1. Pt2Ni2GeSi3 (Pm, No. 6), -1.6% biaxial strain in the (001) plane: PBEsol volume 13.5 Å³ per atom
2. Al2Te3 (P61, No. 169), at 2 GPa: LDA volume 28.5 Å³ per atom
3. SrZnOTe (Cmcm, No. 63): PBE volume 26.1 Å³ per atom
4. CSi2 (Cm): PET-MAD-S 1.6 (machine-learned potential) volume 13.3 Å³ per atom
5. Ni2STe (R3m), -2.4% biaxial strain in the (0001) plane: PBE+D3(BJ) volume 16.3 Å³ per atom
6. BaSrHf2O6 (P4/mmm): PET-OMat-S (machine-learned potential) volume 14.5 Å³ per atom
7. RhCu2Al6 (C2/m): PBEsol volume 16.3 Å³ per atom
8. Sn3Bi2 (Pn-3m, No. 224), +3% uniaxial strain along [111]: MACE-MPA-0 (machine-learned potential) volume 39.5 Å³ per atom
9. Mn2Fe5Ni (Amm2): PET-OMat-S (machine-learned potential) volume 11.3 Å³ per atom
10. ordered In0.5Ga0.5Sb (P3m1, No. 156): PET-OMAD-S (machine-learned potential) volume 31.5 Å³ per atom
11. LiNbO3-type MnTiO3, +1.5% biaxial strain in the (0001) plane: rigid-ion Morse (force field) volume 11.0 Å³ per atom [experimental value: unstrained MnTiO3 (R-3): volume 10.89 Å³/atom (diffraction)]
12. Co3Pt2Ni3 (P4mm, No. 99): PBEsol volume 11.7 Å³ per atom